PBEsol gives Sr₂PtCu intermetallic (space group #160) an elastic constant C13 of 10.12 GPa, an elastic constant C33 of 28.69 GPa, an elastic constant C44 of 5.31 GPa, a Poisson's ratio (Hill average) of 0.319, a longitudinal speed of sound in a polycrystal of 2.712 km/s and a transverse speed of sound in a polycrystal of 1.399 km/s. WC predicts that LaBiFeAlO₆ (space group #146) (remark: not the ground state) has a calculated band gap of 0.68 eV. r2SCAN+SOC gives the scandium hafnium nitride Sc₂HfN₃ (space group #71) an energy of formation of -2.18 eV/atom. r²SCAN predicts that Sr₃VAsO₈ (space group #160) has a highest zone-centre vibration of the computed cell of 898.0 cm⁻¹. optPBE-vdW gives the hafnium sulfide Hf₂S (space group #194) (uniaxial ε_[112̄0] = +2.4%, ε_⊥ = 0) (remark: without LO-TO splitting) a top optical phonon of 294 cm-1. Measurements on TaS2 (2H, P63/mmc) find a highest zone-centre phonon of 404 cm⁻¹ (single crystal, 300 K, Raman spectroscopy). rev-vdW-DF2 predicts that the tantalum sulfide TaS₂ (space group #166) (remark: without LO-TO splitting) has a top optical phonon of 376 cm-1. LDA gives Mn₄Fe₂GeSi (space group #115) (P = 8 GPa) (remark: doubtful) a net moment of 0.51 μB/atom. HSE06 gives IrCoCuAl (space group F-43m) a lowest optical phonon at the zone centre (negative if imaginary) of 164.3 cm⁻¹. EV93 gives Y₂S₂Se (space group #71) (strained +2.25% in shear between [010] and [100]) a calculated band gap of 2.22 eV. WC gives the yttrium scandium indium nitride YScInN₃ (space group #107) ((001) in-plane biaxial strain of +1.6%, no out-of-plane cell relaxation) a calculated band gap of 0.66 eV. PBEsol predicts that InAl₄SbAs₄ (space group #160) ((112̄0) in-plane biaxial strain of +1%, no out-of-plane cell relaxation) has an energy relative to the unstrained cell of 2.364 meV/atom and a mean in-plane stress, positive in tension of 1.480 GPa. PBEsol predicts that Na₂CdSiSe₂Te₂ (space group #5) has a mean electron mass of 0.15 m_e. N12 predicts that HgSc₂Se₂Te₂ (space group #5) ((001) biaxial strain, ε = -1.5%) has a calculated band gap of 0.97 eV. GLLB-SC predicts that the lead magnesium selenide PbMg₄Se₅ (space group #44) has a mean electron mass of 0.76 m_e. As measured, unstrained ZnGa2GeN4 (alloy, P63mc) has a band gap of 3.02 eV. HSE06 gives ZnGa₂GeN₄ (space group #121) ((001) biaxial strain, ε = +1.5%) a calculated band gap of 2.83 eV. HSE06+BSE gives the barium lutetium bismuth oxide Ba₂LuBiO₆ (space group #148) (remark: doubtful) a binding energy of the lowest direct exciton of 0.556 eV and a refractive index at 589 nm with excitons of 2.246. SevenNet-0 (machine-learned potential) gives BaSrGa2Sn2 (space group P4mm) an elastic constant C44 of 3.17 GPa, a Poisson's ratio (Hill average) of 0.432, a longitudinal speed of sound in a polycrystal of 2.695 km/s, a transverse speed of sound in a polycrystal of 0.935 km/s and an elastic Debye temperature of 100.9 K. LDA predicts that YGaAl₂ intermetallic (space group #123) has a density of states within about 0.2 eV of the Fermi level of 0.373 states/eV per atom. mBEEF predicts that the yttrium copper phosphide YCu₃P (space group #107) (constrained to the YRh₃P lattice) has a density of states within about 0.2 eV of the Fermi level of 0.341 states/eV per atom. r2SCAN+rVV10 gives InFeF6 (space group P-1) (-1.5% uniaxial strain along [11-20]) a calculated band gap of 2.73 eV. rVV10 predicts that Pt₄S₂Se₅Te (space group #156) ((0001) biaxial strain, ε = +1%) has a density of states within about 0.4 eV of the Fermi level of 0.315 states/eV per atom, an energy relative to the unstrained cell of 2.059 meV/atom and a mean in-plane stress, positive in tension of 1.487 GPa. r²SCAN gives BeZn₄S₄Se (space group #44) a density of 4.159 g/cm³, a mean distance to the nearest neighbour of 2.293 Å, a lattice constant a of 3.766 Å, a lattice constant b of 3.766 Å, a lattice constant c of 26.89 Å and a mean distance from the Be site to its 4 nearest neighbours of 2.184 Å. vdW-DF3-opt1 predicts that CdI2-type NiO₂ (remark: doubtful: it relaxed to a cell whose proportions differ from the given one's by over 8%; without LO-TO splitting) has a top optical phonon of 651 cm-1. rigid-ion Morse (force field) predicts that delafossite CuAlO2 (space group R-3m) has a lowest optical phonon at the zone centre (negative if imaginary) of -82.76 cm⁻¹. WC predicts that YLaCu intermetallic (space group #63) has a lowest optical phonon at the zone centre (negative if imaginary) of 59.25 cm⁻¹. SevenNet-l3i5 (machine-learned potential) gives the magnesium lead tin telluride MgPb₂Sn₂Te₅ (space group #44) an energy of formation of -0.43 eV/atom. HSE06 gives Sr₂YInAg₂Se₆ (space group #8) a calculated band gap of 1.27 eV. Experimentally, MoO3 (Pnma) has a volume of 12.68 Å³/atom (diffraction). PET-MAD-S 1.6 (machine-learned potential) gives the molybdenum oxide MoO₃ (space group #9) a volume of 13.2 Å³/atom. In the lab, BaSnO3 (Pm-3m) shows a refractive index of 2.09 (cubic perovskite, single crystal, at 600 nm). HSE06+BSE predicts that cubic BaSnO₃ (space group #221) has a refractive index at 589 nm with excitons of 2.220. Experiment gives unstrained ZnIn2Se4 (I-4) a volume of 26.60 Å³/atom (diffraction). PBEsol gives the zinc indium selenide ZnIn₂Se₄ (space group #111) ((001) biaxial strain, ε = +1%) a volume of 26.7 Å³/atom. HSE06 predicts that BaZnGa2Al (space group I-4m2) has a density of states within about 0.2 eV of the Fermi level of 0.275 states/eV per atom, a shear modulus (Hill average) of 42.50 GPa, a Young's modulus (Hill average) of 100.7 GPa, an elastic constant C11 of 104.5 GPa, an elastic constant C12 of 19.23 GPa and an elastic constant C13 of 35.23 GPa. MACE-MPA-0 (machine-learned potential) gives Sn₃Pb₃Si₄Ge₂ (space group #8) a volume of 29.1 Å³/atom.